Calculations on Ti4ZrRh [P4/mmm] with PBEsol (remark: without LO-TO splitting) yield a maximum zone-center phonon frequency (no LO-TO splitting) of 307 cm^-1.
Calculations on Rb4Se3S [P3m1] with PBEsol (remark: doubtful) yield a mean electronic dielectric constant ε$_∞$ of 3.889 and a static refractive index n(0) averaged over directions of 1.972.
With PBEsol, we obtain for InAlO$_3$ [#161] a Hill shear modulus of 101.3 GPa, a Hill-averaged Young's modulus of 256.2 GPa, a c$_{11}$ of 375.1 GPa, a c$_{12}$ of 155.5 GPa and a c$_{13}$ of 92.26 GPa.
With PBEsol, we obtain for MgGa$_2$O$_4$ [#63] a mean electronic dielectric constant ε$_∞$ of 4.204 and a static refractive index n(0) averaged over directions of 2.050. When MgGa2O4 (spinel, Fd-3m) is measured, the refractive index is 1.88 (single crystal, at 600 nm, ellipsometry).
With r²SCAN-L, we obtain for RbCdYBr$_6$ [#149] a formation energy per atom of -1.81 eV/atom.
Calculations on MgTi$_2$Ta [#65] with PBEsol yield a K$_0$ of 97 GPa.
Calculations on HfPt$_2$Ni [#123] with PBEsol yield an electronic DOS in a window of about ±0.2 eV centered on the Fermi energy of 0.211 states/eV per atom, a mean carrier speed at the Fermi energy of 3.026 10⁵ m/s, an isotropically averaged Drude plasma energy of 2.386 eV, a Drude plasma frequency for light polarized in the basal plane of 2.343 eV, an intraband plasma frequency ω$_p$ (E ∥ c) of 2.470 eV and a product of resistivity and electron mean free path, averaged over directions of 62.31 10⁻¹⁶ Ω m².
With PET-OMat-S (machine-learned potential), we obtain for ZnIn$_4$As$_4$S [#160] a formation energy per atom of -0.30 eV/atom.
With PBEsol, we obtain for CoAu5 [Cmmm] (remark: not the ground state) an electronic DOS in a window of about ±0.2 eV centered on the Fermi energy of 0.910 states/eV per atom, a spin polarization around the Fermi energy of -68.28 % and a largest atomic spin magnetic moment of 1.803 Bohr magnetons.
Calculations on Mg$_2$Zr$_2$Zn [#139] with r²SCAN+rVV10+SOC yield an electronic DOS in a window of about ±0.2 eV centered on the Fermi energy of 0.662 states/eV per atom.
With HSE06, we obtain for RbCs$_2$K$_2$F$_5$ [#12] an electron band mass of 0.47 m0.
Calculations on ordered SnSe$_{1.75}$S$_{0.25}$ [#8] with r²SCAN+rVV10 yield a formation energy per atom of -0.46 eV/atom.
Calculations on Na$_3$VH$_6$ [#148] with HSE06 yield a largest atomic spin magnetic moment of 1.398 Bohr magnetons.
Calculations on InVO4 [I41/amd] with r²SCAN+rVV10 yield a cell volume per atom of 12.1 Å³/atom. In the lab, InVO4 (Cmcm) shows a volume of 13.53 Å³/atom (diffraction).
Calculations on Cu$_2$In [#15] with PET-OMat-S (machine-learned potential) yield a formation energy per atom of 0.06 eV/atom. In the lab, Cu2In (η, P63/mmc) shows a formation enthalpy of -24 kJ/mol.
Calculations on SrO$_2$ [#15] with HSE06 yield a cell volume per atom of 15.1 Å³/atom. Experiment gives SrO2 (I4/mmm) a volume of 13.76 Å³/atom (diffraction).
With r²SCAN, we obtain for Mg$_3$BeSTe$_3$ [#160] a formation energy per atom of -0.99 eV/atom.
Calculations on CsCl-type RuAl (+1.5% (110) biaxial strain, out-of-plane dimension fixed) with r²SCAN+SOC yield an electronic DOS in a window of about ±0.2 eV centered on the Fermi energy of 0.781 states/eV per atom and a mean carrier speed at the Fermi energy of 5.550 10⁵ m/s.
With r²SCAN, we obtain for Hf$_2$PdCu$_2$ [#139] (remark: without LO-TO splitting) a maximum zone-center phonon frequency (no LO-TO splitting) of 180 cm^-1.
With CHGNet 0.3.0+D3(BJ) (machine-learned potential), we obtain for K$_2$Li$_2$TiSe$_4$ [#21] (+2.25% [100]/[001] shear strain) an E$_{strained}$ − E$_{unstrained}$ of 0.215 meV atom⁻¹ and a shear component of the stress tensor of 0.122 GPa.
Calculations on MgSi2O5 [Cmcm] with HSE06 yield a formation energy per atom of -2.69 eV/atom.
With r²SCAN, we obtain for Ag$_4$In [#12] a calculated VBM–CBM gap of 0.00 eV.
With HISS+SOC, we obtain for Li$_5$Pt [#189] a lowest Γ-point phonon frequency excluding acoustic modes (imaginary reported as negative) of 128.3 cm^-1.
With SCAN, we obtain for MgSiO3 [R32] (at 6 GPa) a calculated VBM–CBM gap of 6.41 eV. Experiment gives MgSiO3 (enstatite, Pbca) at ambient pressure a band gap of 8.8 eV (300 K, normal-incidence specular reflectance).
Calculations on Ag$_2$CaGeCl$_6$ [#146] with LDA yield a calculated min. direct gap of 2.780 eV.
With r²SCAN, we obtain for Na$_2$BaSrSb$_2$ [#115] a formation energy per atom of -0.98 eV/atom.
Calculations on CsYO$_2$ [#166] with LAK yield a calculated min. direct gap of 3.268 eV.
Calculations on Sr3Ag2Sn2P4 [P-3m1] (on the lattice of Sr3Ag2Zn2P4) with r²SCAN (remark: without LO-TO splitting) yield a maximum zone-center phonon frequency (no LO-TO splitting) of 305 cm^-1.
With AM05, we obtain for CrIr$_3$ [#221] a lowest Γ-point phonon frequency excluding acoustic modes (imaginary reported as negative) of 128.0 cm^-1.
Calculations on Cs2PtP2 [Cmcm] with SCAN+rVV10 yield an electron band mass of 0.62 m0.
Calculations on SmBi$_2$O$_4$Cl [#123] with PBEsol yield a cell volume per atom of 16.7 Å³/atom. In the lab, it shows a volume of 16.90 Å³/atom (diffraction).
With r²SCAN+D3(BJ), we obtain for ordered Mg$_{0.75}$Cd$_{0.25}$O [#156] (constrained to the Mg$_3$ZnO$_4$ lattice) a calculated min. direct gap of 1.710 eV.